DFT results

2H-tantalum disulphide (P6$_3$/mmc, No. 194), +3% biaxial strain parallel to (0001), zero out-of-plane strain | r2SCAN+D3(BJ) (remark: without LO-TO splitting) | highest Γ-point phonon frequency: 398 cm^-1 [lab value: unstrained TaS2 (2H, P63/mmc): highest zone-centre phonon 404 cm⁻¹ (single crystal, 300 K, Raman spectroscopy)]
Zr$_3$N$_2$ (R-3m, No. 166), -1.2% uniaxial deformation along [1-100] | HSEsol | calculated electronic band gap: 0.00 eV
Ti$_3$Mo$_2$Zn (P4/mmm, No. 123) | TPSS | calculated electronic band gap: 0.00 eV
MgCdO$_2$ (R-3m, No. 166) | PBEsol | softest optical mode frequency at q = 0 (negative if unstable): 154.3 cm^-1 | mean clamped-ion dielectric constant: 4.751 | isotropic average of the lattice thermal conductivity tensor at 300 K: 7.657 W/mK | κ$_{ph}$(300 K) perpendicular to the c axis: 8.067 W/mK | c-axis component of the lattice thermal conductivity tensor at 300 K: 6.838 W/mK | mean phonon thermal conductivity κ$_{ph}$ at 300 K, excluding phonon-isotope scattering: 7.848 W/mK
Na$_2$LaScSeS$_3$ (Pm, No. 6), -1% (010) biaxial strain | r2SCAN50 | V/N: 23.0 Å^3/atom
3R-copper aluminum dioxide, +0.8% uniaxial deformation along [11-20] | r2SCAN | static relative permittivity: 9.1 [lab value: unstrained CuAlO2 (R-3m): static permittivity 9.3 (single crystal, in the basal plane, infrared reflectance and fringe fit)]
AgCuIn2S4 (I-4) | LDA (remark: doubtful: it includes the strain energy of another functional's geometry) | E$_{form}$: -0.56 eV/atom
TiTaCo$_2$Si$_2$ (Amm2, No. 38) | PBEsol | V/N: 12.8 Å^3/atom
CsHf2N3 (P-3m1) | r2SCAN | E$_{form}$: -1.55 eV/atom
Ru$_2$Cu$_3$ (I4/mmm, No. 139) | LDA | V/N: 12.0 Å^3/atom
MgIr$_2$Sn$_2$ (P-3m1, No. 164), +1.5% (11-20) biaxial strain | HSE06 | density of states within about 0.2 eV of the Fermi energy: 0.316 states/eV per atom | strain energy: 6.581 meV/atom | average in-plane normal stress (+ tensile, − compressive): 3.608 GPa
Sr$_5$Se$_4$Te (Immm, No. 71), +2.4% uniaxial deformation along [001] | r2SCAN | strain energy: 3.500 meV/atom | tension-positive uniaxial stress: 1.447 GPa
rhombohedral lanthanum aluminium oxide | HSE06+BSE | refractive index at 589 nm including excitonic effects: 2.153 [lab value: refractive index 2 (at 1240 nm, spectroscopic ellipsometry)]
Y$_2$SiSe (P4/mmm, No. 123) | LDA | elastic Debye temperature θ$_D$: 364.3 K
antifluorite magnesium methanide, +3% (001) biaxial strain | BLYP (remark: doubtful) | static relative permittivity: 21.6
Cd$_4$SSe$_3$ (R3m, No. 160) | MACE-MPA-0 (machine-learned potential) (remark: without LO-TO splitting) | highest Γ-point phonon frequency: 252 cm^-1
K3Ta2BiO9 (P-3m1) | PBEsol | E$_{form}$: -2.21 eV/atom
NbPd$_2$ (Cmcm, No. 63), cell parameters taken from NbNi$_2$ | r2SCAN | ⟨d$_{NN}$⟩: 2.553 Å | mean distance between the palladium site and the 12 closest atoms: 2.636 Å
HfNb$_2$O$_4$ (I4$_1$/amd, No. 141), cell parameters taken from HfV$_2$O$_4$ | PBEsol (remark: without LO-TO splitting) | highest Γ-point phonon frequency: 765 cm^-1
Al6Sn5 (R-3c) | HSE06 | calculated electronic band gap: 0.53 eV
Cd2MgSe2Te (Immm) | r2SCAN (remark: without LO-TO splitting) | highest Γ-point phonon frequency: 207 cm^-1
NbSi$_3$CGe$_3$ (Amm2, No. 38) | HSE06 | softest optical mode frequency at q = 0 (negative if unstable): -73.15 cm^-1
B4 magnesium selenide | PBEsol+D3 | calculated electronic band gap: 2.68 eV [lab value: MgSe (zinc blende, F-43m): band gap 4.05 eV (300 K)]
LiSr$_2$O$_6$I (R-3, No. 148) | r2SCAN+D4 | V/N: 12.3 Å^3/atom
GeSn$_6$C (P3m1, No. 156), +2.4% biaxial strain parallel to (0001), zero out-of-plane strain | HSE06 | calculated electronic band gap: 0.00 eV
SrCa$_2$S$_3$ (P-3m1, No. 164) | r2SCAN | calculated min. direct gap: 3.512 eV
AlSn$_3$Cu$_2$ (Fmm2, No. 42), -3.6% uniaxial deformation along [010] | r2SCAN | V/N: 18.9 Å^3/atom
Mg$_3$ZnO$_4$ (Cmmm, No. 65) | PBEsol | softest optical mode frequency at q = 0 (negative if unstable): 156.4 cm^-1 | isotropic average of the lattice thermal conductivity tensor at 300 K: 18.65 W/mK | mean phonon thermal conductivity κ$_{ph}$ at 300 K, excluding phonon-isotope scattering: 19.36 W/mK
CsZnP (P-6m2) | PBEsol (remark: without LO-TO splitting) | highest Γ-point phonon frequency: 314 cm^-1
Zr$_4$Ag$_4$AlGa$_3$ (Imm2, No. 44) | r2SCAN | crystal density: 7.788 g/cm^3 | ⟨d$_{NN}$⟩: 2.732 Å | lattice parameter a: 4.493 Å | cell parameter along the b axis: 12.59 Å | c lattice constant: 7.782 Å | mean Al–neighbor distance (3 nearest neighbors): 2.584 Å
MgGa$_2$HfO$_6$ (R3, No. 146), +1.2% uniaxial deformation along [11-20] | r2SCAN (remark: without LO-TO splitting) | highest Γ-point phonon frequency: 686 cm^-1
CaZrBi$_2$ (C2/m, No. 12) | PET-OMAD-S (machine-learned potential) | V/N: 28.9 Å^3/atom